[r²SCAN] Ti3O (P6322): shear elastic modulus = 64 GPa, modulus of elasticity = 170 GPa
[r²SCAN+U] Mo2O3 (molybdenum(III) oxide) (Ia-3): crystallographic density D_x = 6.41 g cm⁻³, signed distance to the hull of all other phases (positive above) = 86 meV atom⁻¹
[r²SCAN] (01-15) Ba2YBiO6 surface (R-3) (remark: may be polar): γ_surf = 1.24 J/m2
[r²SCAN+rVV10, with faces that a learned potential relaxed and DFT didn't] LaTi3Bi4 (Fmmm): formation energy of a 5 nm nanoparticle from MLIP-relaxed slabs (no DFT relaxation) = -0.387 eV per atom
[r²SCAN] Sr3Cu2F12 (Ia-3d): V/N = 15.1 A^3/atom
[r²SCAN+rVV10] (331) HfNiGe surface (F-43m), spin polarization neglected (remark: may be polar): γ_surf = 2.67 J/m2
[r²SCAN] Ba2CdHfO5 (Pnma): formation energy per atom = -2.88 eV per atom
[G0W0 from r²SCAN] Lu2YO3(OH)Se (R-3m): quasi-particle gap from single-shot GW = 3.74 eV
[r²SCAN] Li2SrC3 (I4/mmm): shear elastic modulus = 34.7 GPa, modulus of elasticity = 89.7 GPa
[r²SCAN] In2HfBr6 (Fm-3m): net magnetic moment μ = 0.00 μ_B/atom
[QSGW with the vertex] Sn2GeO6 (P42/mnm): QP energy gap at the vertex-corrected QSGW level = 4.40 eV, E_g^dir (QSGW + vertex) = 4.40 eV
[r²SCAN] Hf2ZrPbB5 (P-6m2): crystallographic density D_x = 10.39 g cm⁻³, signed distance to the hull of all other phases (positive above) = 44 meV atom⁻¹, cohesive energy = 6.69 eV per atom, N(E_F) = 0.23 per eV per atom
[r²SCAN+U] NiTh(BO3)2 (R-3), neutral oxygen vacancy, μ_O at the O-rich limit: formation energy E_f = 7.51 eV
[HSE] ordered In0.5Al0.5P (Pmn21): calculated direct band gap = 2.09 eV, crystallographic density D_x = 3.69 g cm⁻³, signed distance to the hull of all other phases (positive above) = 12 meV atom⁻¹ [expt.: In0.5Al0.5P (zincblende random alloy, F-43m): smallest direct gap = 2.6 eV (film, low-temperature optical absorption)]
[r²SCAN] Co3ZnB2 (P6/mmm): incompressibility = 228 GPa
[r²SCAN+rVV10] Ta2NbO4(PO4)2F (P21/c): shear elastic modulus = 61 GPa, modulus of elasticity = 142 GPa